According to PET-MAD-S 1.6 (machine-learned potential), SrCaNCl (P-6m2) (remark: without LO-TO splitting) has a maximum zone-center phonon frequency (no LO-TO splitting) of 484 cm^-1.
When Ba2MgWO6 (Fm-3m) is measured, the highest zone-centre phonon is 812 cm⁻¹ (powder, Raman). At the PET-OMAD-S (machine-learned potential) level, cubic double perovskite barium magnesium tungstate (remark: without LO-TO splitting) shows a maximum zone-center phonon frequency (no LO-TO splitting) of 800 cm^-1.
At the HSEsol level, KGaSiSeS3 (P1) (remark: without LO-TO splitting) shows a maximum zone-center phonon frequency (no LO-TO splitting) of 534 cm^-1.
At the PBEsol level, V2Tl intermetallic (I4/mmm) (remark: without LO-TO splitting) shows a maximum zone-center phonon frequency (no LO-TO splitting) of 299 cm^-1.
According to PBEsol, YHfNbO6 (yttrium hafnium niobium oxide) (P-31c) (remark: without LO-TO splitting) has a maximum zone-center phonon frequency (no LO-TO splitting) of 716 cm^-1.
According to r2SCAN, MgCuZnCdSe4 (I-4) (2 GPa) (remark: without LO-TO splitting) has a maximum zone-center phonon frequency (no LO-TO splitting) of 296 cm^-1.
According to HSE06, V2AlC (vanadium aluminum carbide) (R-3m) (remark: without LO-TO splitting) has a maximum zone-center phonon frequency (no LO-TO splitting) of 732 cm^-1.
According to MACE-MPA-0 (machine-learned potential), LaIr2 (Fd-3m) (on the lattice of NdIr2) (remark: without LO-TO splitting) has a maximum zone-center phonon frequency (no LO-TO splitting) of 199 cm^-1.
At the HSE12s level, IrPt2Zn intermetallic (P4/mmm) (remark: without LO-TO splitting) shows a maximum zone-center phonon frequency (no LO-TO splitting) of 210 cm^-1.
At the PET-MAD-S 1.6 (machine-learned potential) level, Ca2GeSi (Amm2) (remark: without LO-TO splitting) shows a maximum zone-center phonon frequency (no LO-TO splitting) of 295 cm^-1.
At the r2SCAN+D3(BJ) level, GeSnS3Se (Pm) (remark: without LO-TO splitting) shows a maximum zone-center phonon frequency (no LO-TO splitting) of 356 cm^-1.
According to HISS, CuAuAgIn intermetallic (I-4m2) (lattice parameters set to PdAuAgIn values) (remark: without LO-TO splitting) has a maximum zone-center phonon frequency (no LO-TO splitting) of 150 cm^-1.
According to SevenNet-l3i5 (machine-learned potential), Co2NiGe2 (cobalt nickel germanide) (R3m) (-0.8% strain applied along the [11-20] axis) (remark: without LO-TO splitting) has a maximum zone-center phonon frequency (no LO-TO splitting) of 267 cm^-1.
At the PET-OMat-S (machine-learned potential) level, CaMg2Cu3 (P4/mmm) (remark: without LO-TO splitting) shows a maximum zone-center phonon frequency (no LO-TO splitting) of 261 cm^-1.
At the MACE-MPA-0 (machine-learned potential) level, Ti6InGe (titanium indium germanide) (P-6m2) (remark: without LO-TO splitting) shows a maximum zone-center phonon frequency (no LO-TO splitting) of 223 cm^-1.
According to PBEsol, Ge2SiN4 (Imma) (biaxially strained by -1.5% in the (001) plane) (remark: without LO-TO splitting) has a maximum zone-center phonon frequency (no LO-TO splitting) of 896 cm^-1.